* cubic Ta2C (tantalum hemicarbide) (Fd-3m), (001) slab, 8.8 Å thick film: PBE mean distance to the nearest neighbour 2.157 Å, distance between the film's outermost nuclei 6.878 Å, shortest distance between two atoms 2.129 Å
* TaNbC2 (P4/mmm), (110) surface, 6.7 Å film: PET-OMAD-S (machine-learned potential) surface energy 1.59 J/m²
* trigonal AgCl2Cu (11-20) (P3m1), 7.9 Å thick film: PBE+D3 (remark: doubtful: it includes the strain energy of another functional's geometry) surface energy 0.22 J/m²
* CuPt-ordered InGaAs2 (R3m), (11-20) surface, 4.2 Å film: PBE ionization energy 5.20 eV
* Hg3Li (P63/mmc), neutral Hg vacancy, 24-atom cell, Li-rich: PBE+D4 (remark: doubtful: it includes the strain energy of another functional's geometry) formation energy 0.46 eV
* cubic C6Cs2IrLiN6 (Fm-3m), neutral nitrogen monovacancy (V(N)), supercell size: 32 atoms, reference: pure elements: PBEsol (remark: doubtful: the cell's symmetry or starting geometry may have kept it from a lower structure) formation energy 5.15 eV
* cubic perovskite potassium nickel trifluoride, neutral fluorine monovacancy (V(F)), supercell size: 40 atoms, reference: pure elements: r²SCAN formation energy 5.79 eV
* PtNi3, (111) film, about 8 Å thick, with Mn for the outermost Pt: r²SCAN work function 5.00 eV
* rhombohedral InO3Sc (R3c): r²SCAN electron effective mass 0.40 electron masses
* rutile vanadium dioxide (100), 11.3 Å thick film: LDA (remark: doubtful: it includes the strain energy of another functional's geometry) surface energy 1.00 J/m²
* trigonal CrMoN2 (P3m1), neutral nitrogen monovacancy (V(N)) (site 4 of 4), 32-atom host supercell: PBEsol mean outward shift of the defect site's first shell of neighbours 0.054 Å, largest shift of a host atom 0.118 Å
* GePtS2Se2, chlorine-on-selenium substitution (Cl(Se)) in a sheet, sublattice concentration 1/12: PBEsol lattice constant a 3.526 Å, lattice constant b 6.138 Å, height between the outermost atoms 2.962 Å, mean distance from the doped site to its 3 nearest neighbours 2.565 Å, change in area per atom -0.334 %
* rhombohedral CuInO2 (copper indium oxide) (R3m), (11-20) slab, 3.5 Å thick film: vdW-DF-cx surface energy 0.91 J/m²
* orthorhombic C3Hf2Ti (Immm): PBEsol formation energy -0.95 eV per atom
* ZrC (zirconium monocarbide), (001) surface slab, about 9 Å thick, with hafnium in place of the outermost zirconium: PBE density of states within about 0.2 eV of the Fermi level 0.166 states/eV per atom
* wurtzite zinc(II) selenide (P6_3mc), bismuth-on-selenium substitution (Bi(Se)), +0.75% biaxial strain in the (0001) plane, 1/18 doping: HSE06 (remark: doubtful) calculated widest gap near the Fermi level 1.071 eV, net spin moment of the cell 1 μB, largest spin moment on one atom 0.294 μB; vs expt.: undoped ZnSe (wurtzite, P63mc): band gap = 2.83 eV (300 K, direct)
* trigonal Co2NiSi6 (11-20) (P-3m1), 3.8 Å thick film: PBEsol work function 4.78 eV
* monoclinic Ba3In2Sb4 (C2/m): PBE formation energy -0.73 eV per atom
* tetragonal Nb2W3 (I4/mmm): rev-vdW-DF2 density of states within about 0.4 eV of the Fermi level 0.554 states/eV per atom
* trigonal C3Ge2Pb (P3m1): rev-vdW-DF2 volume 14.5 Å³ per atom
* hexagonal CSiW2 (P6_3/mmc), neutral carbon self-interstitial (C(i)), 32-atom host supercell: PBEsol density of states within about 0.4 eV of the Fermi level 0.502 states/eV per atom
* 4H-niobium diselenide (P-6m2), free-standing 2D crystal, 4 layers thick: LDA work function 5.91 eV; vs expt.: NbSe2 (P63/mmc): work function = 5.9 eV
* trigonal HfSSe (P-3m1), phosphorus-on-sulfur substitution (P(S)), sublattice concentration 1/8: LDA (remark: doubtful) net spin moment of the cell 0.000 μB, largest spin moment on one atom 0.000 μB
* ClHf2I3P4Zr2, free-standing 2D crystal: r²SCAN (remark: doubtful) ionization energy 5.70 eV